First-principles data

Q: What does HSE06 hybrid DFT give for AgMoCl4 (No. 15)?
A: The sizes of the largest moments within atomic spheres (Mo) is 2.10 μB.

Q: What does HSE06 hybrid DFT give for La3LuCu2O8 (No. 99)?
A: The sizes of the largest moments within atomic spheres (Cu) is 0.66 μB.

Q: What does HSE06 hybrid DFT give for Rh2O3(II)-type Fe2O3 (Pbcn)?
A: The sizes of the largest moments within atomic spheres (Fe) is 3.96 μB.
Experiment gives Fe2O3 (α, R-3c) an ordered moment of 4.9 μB (for Fe).

Q: What does HSE06 hybrid DFT give for Th4PaO10 (No. 87)?
A: The sizes of the largest moments within atomic spheres (Pa) is 0.80 μB.

Q: What does HSE06 hybrid DFT give for Rb3TlCe3S8 (No. 166)?
A: The sizes of the largest moments within atomic spheres (Ce) is 0.98 μB.

Task: estimate the HSE06 hybrid DFT result for ZnNiCoF6 (No. 163).
Answer: sizes of the largest moments within atomic spheres (Co) 2.65 μB and sizes of the largest moments within atomic spheres (Ni) 1.77 μB

Task: estimate the HSE06 hybrid DFT result for Ni2FeV3(PO4)6 (No. 1).
Answer: sizes of the largest moments within atomic spheres (Fe) 4.04 μB, sizes of the largest moments within atomic spheres (Ni) 1.78 μB and sizes of the largest moments within atomic spheres (V) 1.51 μB

Q: What does HSE06 hybrid DFT give for calcium chromite (No. 63)?
A: The sizes of the largest moments within atomic spheres (Cr) is 2.42 μB.
As measured, CaCr2O4 (Pnma) has an ordered moment of 2.88 μB (for Cr, 1.5 K, neutron powder diffraction).

Q: What does HSE06 hybrid DFT give for YCrUO6 (P-31c)?
A: The sizes of the largest moments within atomic spheres (Cr) is 2.43 μB.

Task: estimate the HSE06 hybrid DFT result for CoSc2O4 (No. 227).
Answer: sizes of the largest moments within atomic spheres (Co) 2.58 μB

Q: What does HSE06 hybrid DFT give for CsYCoBr6 (No. 5)?
A: The sizes of the largest moments within atomic spheres (Co) is 2.69 μB.

Q: What does HSE06 hybrid DFT give for MnSn2O6 (No. 136)?
A: The sizes of the largest moments within atomic spheres (Mn) is 2.68 μB.

Q: What does HSE06 hybrid DFT give for chromium(III) metaphosphate (No. 188)?
A: The sizes of the largest moments within atomic spheres (Cr) is 2.46 μB.

Q: What does HSE06 hybrid DFT give for CaCo4As12 (Im-3)?
A: The sizes of the largest moments within atomic spheres (Co) is 0.75 μB.

Task: estimate the HSE06 hybrid DFT result for potassium hexafluoroiridate(IV) (No. 164).
Answer: sizes of the largest moments within atomic spheres (Ir) 0.55 μB

Task: estimate the HSE06 hybrid DFT result for cesium manganese triiodide (No. 194).
Answer: sizes of the largest moments within atomic spheres (Mn) 4.60 μB
As measured, CsMnI3 (P63/mmc) has an ordered moment of 3.7 μB (powder, for Mn, neutron diffraction).

Q: What does HSE06 hybrid DFT give for K2ReS4 (P21/m)?
A: The sizes of the largest moments within atomic spheres (Re) is 0.46 μB.

Task: estimate the HSE06 hybrid DFT result for Na2NpO2F4 (C2/m).
Answer: sizes of the largest moments within atomic spheres (Np) 0.81 μB

Task: estimate the HSE06 hybrid DFT result for Ni2CoSbO6 (No. 1).
Answer: sizes of the largest moments within atomic spheres (Co) 3.04 μB, sizes of the largest moments within atomic spheres (Ni) 1.71 μB and sizes of the largest moments within atomic spheres (O) 0.20 μB

Task: estimate the HSE06 hybrid DFT result for KNi(SO4)2 (No. 147).
Answer: sizes of the largest moments within atomic spheres (Ni) 1.21 μB

Q: What does HSE06 hybrid DFT give for barium nickel tetrafluoride (No. 36)?
A: The sizes of the largest moments within atomic spheres (Ni) is 1.74 μB.
In experiments on it, the ordered moment is 1.96 μB (for Ni, 4.2 K, powder neutron diffraction).

Task: estimate the HSE06 hybrid DFT result for TlBa2Cr2F11 (I4/mmm).
Answer: sizes of the largest moments within atomic spheres (Cr) 2.40 μB

Task: estimate the HSE06 hybrid DFT result for Ba2Mn2PO3F7 (No. 14).
Answer: sizes of the largest moments within atomic spheres (Mn) 4.21 μB

Task: estimate the HSE06 hybrid DFT result for Na3Yb2CrO6 (No. 12).
Answer: sizes of the largest moments within atomic spheres (Cr) 2.53 μB and sizes of the largest moments within atomic spheres (Yb) 0.98 μB

Q: What does HSE06 hybrid DFT give for Sr10Fe10O29 (No. 47)?
A: The sizes of the largest moments within atomic spheres (Fe) is 3.68 μB and the sizes of the largest moments within atomic spheres (O) is 0.12 μB.
In the lab, SrFeO2.9 (alloy, perovskite) shows an ordered moment of 2.3 μB (for Fe, 4 K, average over Fe3+ and Fe4+, oxygen-deficient).

Task: estimate the HSE06 hybrid DFT result for SrTa4S8 (No. 12).
Answer: sizes of the largest moments within atomic spheres (Ta) 0.28 μB

Task: estimate the HSE06 hybrid DFT result for copper metagermanate (No. 148).
Answer: sizes of the largest moments within atomic spheres (Cu) 0.74 μB

Q: What does HSE06 hybrid DFT give for Fe3Pu(BO3)4 (No. 5)?
A: The sizes of the largest moments within atomic spheres (Pu) is 4.45 μB, the sizes of the largest moments within atomic spheres (Fe) is 4.08 μB and the sizes of the largest moments within atomic spheres (O) is 0.12 μB.

Q: What does HSE06 hybrid DFT give for Rb2AgCu2Cl6 (No. 12)?
A: The sizes of the largest moments within atomic spheres (Cu) is 0.28 μB.

Q: What does HSE06 hybrid DFT give for Zn4InSe5 (No. 160)?
A: The sizes of the largest moments within atomic spheres (In) is 0.19 μB and the sizes of the largest moments within atomic spheres (Se) is 0.15 μB.

Q: What does HSE06 hybrid DFT give for lanthanum iron oxide (No. 99)?
A: The sizes of the largest moments within atomic spheres (Fe) is 3.91 μB.
When LaFeO3 (Pnma) is measured, the ordered moment is 4.4 μB (for Fe, 110 K, neutron powder diffraction).

Q: What does HSE06 hybrid DFT give for Ba2TiNbO6 (No. 225)?
A: The sizes of the largest moments within atomic spheres (Ti) is 0.37 μB and the sizes of the largest moments within atomic spheres (Nb) is 0.24 μB.